Within PET-OMat-S (machine-learned potential), V5Se2S2 [C2/m] (biaxially strained by +3.6% in the (001) plane) is found to have a volume of 16 Å³ per atom.
Within r2SCAN meta-GGA, Bi2Fr9Sb [Immm] (biaxially strained by -0.75% in the (010) plane) is found to have a volume of 54 Å³ per atom.
TiSHBr [R3m] was studied in r2SCAN+D3(BJ), where its volume equals 16 Å³ per atom.
C6H11NO5 [P1] (under 4 GPa pressure) was studied in rVV10, where its volume equals 7 Å³ per atom. When C6H11NO5 (P1) at ambient pressure is measured, the volume is 8.15 Å³/atom (150 K, diffraction).
HgKBr3 [Pm-3m] was studied in DFT (PBEsol), where its volume equals 33 Å³ per atom.
Within DFT (PBEsol), NbKS3 [Amm2] is found to have a volume of 23 Å³ per atom.
BiAgSiSe4 [I-4] was studied in PBE0, where its volume equals 28 Å³ per atom.
Sn2Pb4S3Te3 [P3m1] was studied in DFT (PBEsol), where its volume equals 29 Å³ per atom.
Within r2SCAN meta-GGA, AlYSc2O6 [R-3] is found to have a volume of 12 Å³ per atom.
Within mBEEF, rock-salt HgSe (under 4.5 GPa pressure) is found to have a volume of 22 Å³ per atom. Measurements on HgSe (F-43m) at ambient pressure find a volume of 28.07 Å³/atom (diffraction).
Within EAM (force field), CoTa8 [I4/mmm] is found to have a volume of 17 Å³ per atom.
C6H6N2O2Te [P-1] (under 0.5 GPa pressure) was studied in rVV10, where its volume equals 11 Å³ per atom.